First-principles data

hybrid DFT (HSE06) predicts that MgHg₂Hf₃Ti₃Ag₃ (Cmm2) has a volume of 19.3 Å³/atom. BEEF-vdW gives the (001) surface of NbW6Mo5 (Immm) (13.4 Å film) a work function of 4.80 eV. HSE03+SOC gives the (112̄0) face of GaAl₃PSb₃ (R3m) (4.2 Å film) a calculated smallest direct gap of 2.139 eV. hybrid DFT (HSE06) gives Mn incorporated on the Au sublattice in sodium gold oxide (Na₃AuO₂) (P4₂/mnm) (1 in 8) a lattice constant a of 9.699 Å, a lattice constant c of 4.583 Å, a mean distance from the doped site to its 2 nearest neighbours of 1.833 Å and a change in volume per atom of 0.015 %. TM predicts that a neutral Sn vacancy defect (site 2 of 2) in lead cadmium tin telluride (Pb₃CdSn₂Te₆) (Pm) (24-atom cell, from the pure elements) (remark: doubtful: it includes the strain energy of another functional's geometry) has a formation energy of 1.09 eV. N12 gives the (111) face of hafnium cobalt boride (Hf₂Co₆B) (Fm3̄m) (17.2 Å film) a density of states within about 0.2 eV of the Fermi level of 0.769 states/eV per atom, a spin polarisation near the Fermi level of -43.08 % and a largest spin moment on one atom of 0.715 μB. hybrid DFT (HSE06) gives the (112̄0) face of potassium lithium lutetium antimonide (KLi₂LuSb₂) (P3̄m1) (9.2 Å film) a calculated band gap of 1.40 eV. hybrid DFT (HSE06) predicts that Pt2SeS (P42) has a density of 11.33 g/cm³, a mean distance to the nearest neighbour of 2.371 Å, a lattice constant a of 6.588 Å, a lattice constant c of 6.768 Å, a mean distance from S to its 4 nearest neighbours of 2.380 Å and a mean distance from Se to its 4 nearest neighbours of 2.402 Å. rev-vdW-DF2 gives the (010) surface of AuSn3Sb (P21/c) (8.9 Å film) a calculated band gap of 0.00 eV. DFT (PBEsol) predicts that Sr₂AlGaP₄O₁₆ (C2/m) has a volume of 12.5 Å³/atom. r2SCAN+SOC gives the (001) surface of Zr2IrP (P21/m) (7.1 Å film) a work function of 2.48 eV. HSE06+D3(BJ) predicts that As incorporated on the Te sublattice in beryllium telluride (R3̄m) (1 in 26) has a calculated widest gap near the Fermi level of 2.374 eV and a calculated gap between filled and empty levels of 0.000 eV. When undoped BeTe (zinc blende, F-43m) is measured, the band gap is 2.8 eV (300 K, indirect, optical reflection). DFT (LDA) predicts that the (112̄0) face of HgZn₂S₂Se (R3m) (3.9 Å film) has an electron affinity of 3.68 eV. hybrid DFT (HSE06) gives Mn₄PSb₂As (Pm) a magnetic moment of 1.54 μB/atom. DFT (r2SCAN) predicts that the (010) surface of TiMnSb (Pnma) (3.8 Å film) (remark: doubtful) has a surface energy of 1.11 J/m2. hybrid DFT (HSE06) predicts that the (101̄0) face of WNi₂ intermetallic (P6/mmm) (14.0 Å film) has a calculated band gap of 0.00 eV. hybrid DFT (HSE06) predicts that the (110) face of TaWCr₂ intermetallic (Fm3̄m) (6.4 Å film) has a calculated band gap of 0.00 eV. hybrid DFT (HSE06) gives the (110) face of scandium orthoniobate (C2/m) (11.1 Å film) a calculated band gap of 5.07 eV. Experiment gives ScNbO4 (P2/c) an optical gap of 4.8 eV (from a fit with excitons, not a Tauc plot, at room temperature, by diffuse reflectance, on a powder). DFT (PBEsol) predicts that Ag incorporated on the Sr sublattice (site 1 of 2) in strontium gold phosphide (SrAuP) (P6̄m2) (1 in 12) has a density of states within about 0.4 eV of the Fermi level of 0.178 states/eV per atom. hybrid DFT (HSE06) predicts that the (100) surface of Sc3SnO (P4/mbm) (12.3 Å film) has a calculated band gap of 0.00 eV. DFT (r2SCAN) predicts that the (100) face of barium cobalt boride (BaCo₂B₂) (I4/mmm) (12.6 Å film) has a surface energy of 1.82 J/m2. DFT (r2SCAN) gives a neutral N vacancy defect in In₄NP₃ (Pmm2) (32-atom cell) (remark: doubtful: the moment doesn't fit the electron count, so bands are partly filled on this k-mesh) a calculated gap between filled and empty levels of 0.000 eV. HISS predicts that the (010) surface of Sr2InNbO6 (P21/c) (5.8 Å film) has an ionization potential of 6.49 eV. GAM gives Li incorporated on the Au sublattice (site 2 of 3) in Pd₂Au₅Zn intermetallic (Pbam) (5% Li) a density of states within about 0.4 eV of the Fermi level of 0.259 states/eV per atom. DFT (LDA) gives a (001)-oriented film of VPd intermetallic (about 12 Å thick, with Co for the outermost Pd) a work function of 4.88 eV. DFT (PBEsol) predicts that a neutral Sr vacancy defect in Sr₃RhIn₃Sn₂ intermetallic (P31m) (27-atom cell, from the pure elements) has a formation energy of 3.03 eV. DFT (r2SCAN) gives Sr₂Sn₂Se₃S (Cm) an electron effective mass of 0.17 m_e. DFT (LDA) gives the (110) face of fcc elemental ruthenium (16.0 Å film) a density of states within about 0.2 eV of the Fermi level of 1.172 states/eV per atom. DFT (PBEsol) gives a (101̄0)-oriented film of CaBi intermetallic (about 13 Å thick) a lattice constant a of 4.846 Å, a lattice constant b of 6.633 Å, a mean distance to the nearest neighbour of 3.187 Å and a height between the outermost atoms of 10.45 Å. TM gives lanthanum rhodium germanide (LaRhGe) (C2/m) (remark: doubtful: it includes the strain energy of another functional's geometry) a formation energy of -0.86 eV/atom. hybrid DFT (HSE06) predicts that the (112̄0) face of Ge₄C (R3̄m) (7.4 Å film) (remark: doubtful: it includes the strain energy of another functional's geometry) has a surface energy of 0.80 J/m2. hybrid DFT (HSE06) gives a neutral La-on-Mg antisite in MgLaCuGa (F-43m) (32-atom cell, from the pure elements) (remark: doubtful: it includes the strain energy of another functional's geometry) a formation energy of 0.93 eV.